Calculated properties

CPdTi3 (space group #12) / r2SCAN / magnetic moment: 0.02 μB/atom
K3NaCu2H6 (space group P-3m1) / r2SCAN / cell volume per atom: 17.4 Å³ per atom
InNi2Sc6 (space group #71) / r2SCAN / Drude plasma frequency: 1.44 eV / RMS Fermi velocity: 1.27 ×10⁵ m/s / ρ0 × λ: 33.7 ×10⁻¹⁶ Ω m² / lowest free-carrier plasma energy: 1.28 eV / plasma frequency along the direction where it is highest: 1.56 eV / product of bulk resistivity and mean free path (ρ0λ) along the optimal axis: 29.4 ×10⁻¹⁶ Ω m²
HfMgY2 (space group #123) / r2SCAN / hyperbolic bandwidth: 0.00 eV / mean imaginary part of the interband dielectric function from 800 to 2500 nm: 40
CuGeNiRh (space group #216) / r2SCAN / formation enthalpy: -0.24 eV/atom
Ag2BaMg9 (space group #141) / r2SCAN / Drude plasma frequency: 3.20 eV / RMS Fermi velocity: 4.33 ×10⁵ m/s / ρ0 × λ: 23.2 ×10⁻¹⁶ Ω m² / lowest free-carrier plasma energy: 2.36 eV / plasma frequency along the direction where it is highest: 3.54 eV / product of bulk resistivity and mean free path (ρ0λ) along the optimal axis: 19.4 ×10⁻¹⁶ Ω m²
CoIrNiV (space group #47) / r2SCAN / Re(ε) at 633 nm: -1.6 / ε2 at 633 nm: 52
C14H12N2O (space group #2) / r2SCAN+rVV10 / Bader volume averaged over C sites: 9.5 Å^3 / Bader volume averaged over H sites: 6.5 Å^3 / Bader volume averaged over O sites: 14.7 Å^3 / Bader volume averaged over N sites: 16.0 Å^3
CuTe2 (space group P-3m1) / r2SCAN+rVV10 / density of states at the Fermi level: 0.50 per eV per atom
B2O6PbPu (space group #148) / r2SCAN / magnitude of the spin contribution to the plutonium magnetic moment in the presence of SOC: 3.43 μ_B / net spin magnetisation including spin-orbit coupling: 3.84 μB per formula unit
C10H14CoN8O2 (space group C2/m) / r2SCAN+rVV10 / cell volume per atom: 10.0 Å³ per atom; vs measured: volume = 10.68 Å³/atom (293 K, diffraction)
Ca3PtAl3Si2 (space group P-62m) / r2SCAN / Re(ε) at 633 nm: 6.6 / ε2 at 633 nm: 22